We ran r2SCAN-L on Zr3Ir2Si4 [#12] and found that its atomic volume is 17 Å³/atom.

We ran GGA-PBEsol on ordered In0.25Al0.75As0.25P0.25Sb0.5 [#24] and found that its me* is 0.12 m0.

We ran optB88-vdW on TaFeSb [#186] (remark: doubtful: the gap is so narrow that the bands may be crossed or inverted) and found that its calculated energy gap is 0.1 eV. As measured, TaFeSb (F-43m) has a band gap of 0.53 eV (room-temperature FTIR reflectance).

We ran HSE on Ca2Ti2SnO8 [C2/m] (+3% uniaxial strain along [001]) and found that its largest Ti–ligand distance in the first coordination shell is 2.103 angstrom and its average lateral strain is -0.961 %.

We ran AM05 on RbCrSe2 [#166] (moments alternating up-down-up-down) and found that its net spin moment is 0.0 μB per atom.

We ran GW (G0W0 from PBEsol) on ZrSnS4 [#115] and found that its calculated energy gap is 1.8 eV.

We ran r2SCAN+rVV10 on hexagonal Laves phase Mn2Co3Ge and found that its net spin moment is 2.1 μB per atom.

We ran PET-OMat-S (machine-learned potential) on CaAuZn2Ga [#107] (with the lattice vectors of SrAuZn2Ga) and found that its bulk modulus K is 49 GPa.